Simulation summary

Al1 Ba1 O6 Pb1 Sb1 in F-43m, #216; r²SCAN; modulus of rigidity (G) 98 GPa; modulus of elasticity in tension 246 GPa
Cd2 F4 Pb2 S3 Sr1 in P-4m2, #115; r²SCAN; cell volume per atom 20.4 Å3/atom
Ir1 O9 V3 in P-6c2, #188; r²SCAN; total magnetic moment per atom 0.00 μB per atom
Zr3SeS in P4/nmm; r²SCAN+D4; enthalpy of formation -1.33 eV atom⁻¹
chalcopyrite ZnSnAs2 in I-42d; HSE06; calculated smallest valence-to-conduction band separation at the same k-point 0.76 eV; calculated energy gap including spin-orbit interaction 0.64 eV; vs experimental value: band gap = 0.7 eV (polycrystal, thermal gap from Arrhenius slope of high-temperature conductivity), band gap = 0.73 eV (chalcopyrite, 300 K)
Be1 In1 Li1 Mg1 Te4(1 1 0) surface in I-4, #82; r²SCAN+rVV10; E<sub>surf</sub> 0.46 J m-2
Ge1 Ir2 O6 in P4<sub>2</sub>/mnm, #136; r²SCAN; largest atom-resolved magnetic moment 0.19 Bohr magnetons; μ_0M_s 0.00 T; energy of the lowest non-ferromagnetic order relative to the ferromagnetic state -9 meV per magnetic atom
Cs1 Nb1 O6 Te1 in P4<sub>1</sub>22, #91, neutral oxygen vacancy, O-rich regime; HSE06; formation energy 2.16 eV
Pd3Cu2Au4Sn in R-3m, (11-20) surface; r²SCAN+rVV10; E<sub>vac</sub> − E<sub>F</sub> 4.97 eV
Mg2 Se4 Sn1 in P4<sub>1</sub>22, #91; HSE06; calculated smallest valence-to-conduction band separation at the same k-point 1.71 eV
Cu1 K1 S1(1 0 1) surface in Pnma, #62; r²SCAN; E<sub>surf</sub> 0.27 J m-2
Ba1 Ir2 S4 in P2<sub>1</sub>/m, #11, carriers: holes; HSE06 with spin-orbit coupling where it matters, at 300 K; HSE06 density-of-states hole mass m<sub>dh</sub> 4.36 mₑ
S4 Si1 Tl2 Zn1 in I-4, #82; r²SCAN+rVV10; total magnetic moment per atom 0.00 μB per atom
Al1 B4 Sc1 W2 in P6<sub>3</sub>/mmc, #194; r²SCAN; cell volume per atom 10.9 Å3/atom
As6 Cs1 Ge2 Pd8 Sr3 in P4/mmm, #123; PBEsol; total magnetic moment per atom 0.00 μB per atom
Si5 Y8 in I4/mcm, #140, element: Si; r²SCAN; γ (most stable face and termination) 1.01 J m-2
Co4 Fe1 Pt4 in C2/m, #12; r²SCAN; theoretical density 14.90 g/cm3; E<sub>hull</sub> (compound itself excluded from the hull) 86 meV atom⁻¹; cohesive energy E<sub>c</sub> 5.26 eV atom⁻¹; electronic density of states at the Fermi level N(E<sub>F</sub>) 0.54 per eV per atom
RbNa2BiTe3 in P213; r²SCAN+rVV10; total magnetic moment per atom 0.00 μB per atom
Au1 O4 V1 in C2/c, #15; HSE06; cell volume per atom 17.8 Å3/atom
Al1 N4 Ta3 in P6<sub>3</sub>/mmc, #194; PBEsol; modulus of rigidity (G) 229 GPa; modulus of elasticity in tension 560 GPa
Al5 C20 N4 P1 Si18 in P1, #1; HSEsol; total magnetic moment per atom 0.00 μB per atom
Ba5Bi2Te2 in R-3m; r²SCAN+rVV10; total magnetic moment per atom 0.00 μB per atom
As4 Ge3 Nb6 Ni16 in R-3m, #166; r²SCAN; modulus of rigidity (G) 79 GPa; modulus of elasticity in tension 211 GPa
Br1 Ge5 Y3 in Cmcm, #63; r²SCAN+rVV10; theoretical density 6.00 g/cm3; E<sub>hull</sub> (compound itself excluded from the hull) 76 meV atom⁻¹; cohesive energy E<sub>c</sub> 4.75 eV atom⁻¹; electronic density of states at the Fermi level N(E<sub>F</sub>) 0.32 per eV per atom
NaAgSc2O4 in P-3m1, (01-12) surface, against: InP; HSE06, as a correction to r²SCAN+rVV10; HSE06 ionization potential 5.68 eV; electron affinity χ calculated with HSE06 1.47 eV
Cu3 Po3 Se1 Ta1 in Pma2, #28; r²SCAN; theoretical density 8.35 g/cm3; E<sub>hull</sub> (compound itself excluded from the hull) 16 meV atom⁻¹; cohesive energy E<sub>c</sub> 3.78 eV atom⁻¹
ZnIn2GeN4 in Pc; r²SCAN; enthalpy of formation -0.20 eV atom⁻¹
Ba3 Hf1 O9 Sn2 in P4/mmm, #123; HSE06; calculated smallest valence-to-conduction band separation at the same k-point 3.46 eV; calculated energy gap including spin-orbit interaction 3.17 eV
Hf20 Se12 Sr1 in P2/m, #10; r²SCAN; total magnetic moment per atom 0.00 μB per atom
B2 O6 S1 in P2<sub>1</sub>/c, #14; r²SCAN+rVV10; theoretical density 2.38 g/cm3; E<sub>hull</sub> (compound itself excluded from the hull) 34 meV atom⁻¹; cohesive energy E<sub>c</sub> 5.61 eV atom⁻¹
Cu3 Er8 Os5 in Pm-3m, #221; r²SCAN; theoretical density 13.48 g/cm3; electronic density of states at the Fermi level N(E<sub>F</sub>) 0.335 per eV per atom
Ni1 Sc1 Si2 Ti1 in C2/m, #12; r²SCAN; modulus of rigidity (G) 83 GPa; modulus of elasticity in tension 210 GPa